{"compound": "AgInTe2", "space_group": "P-4m2", "system": "Si substituting for In, 1 in 8", "method": "r2SCAN meta-GGA", "calculated energy gap between occupied and unoccupied states [eV]": 0.000}
{"compound": "Y2FeCo3Si4", "space_group": "P-4m2, #115", "system": "neutral vacant Co site (Va_Co) (site 3 of 3), supercell of 40 atoms", "method": "GGA-PBEsol", "density of states within about 0.4 eV of the Fermi energy [states/eV per atom]": 0.611}
{"compound": "NbRu2Al", "space_group": "P4/mmm, #123", "method": "MACE-MPA-0 (machine-learned potential)", "volume [Å3/atom]": 15, "measured": "NbRu2Al (Fm-3m): volume = 14.43 Å³/atom (diffraction)"}
{"compound": "YIn7", "space_group": "Fm-3m, #225", "system": "Tl replacing In (Tl_In) (next to 10 In and 2 Y), sublattice concentration 1/28", "method": "HSE06 hybrid DFT", "ΔE_sub [eV]": 0.2}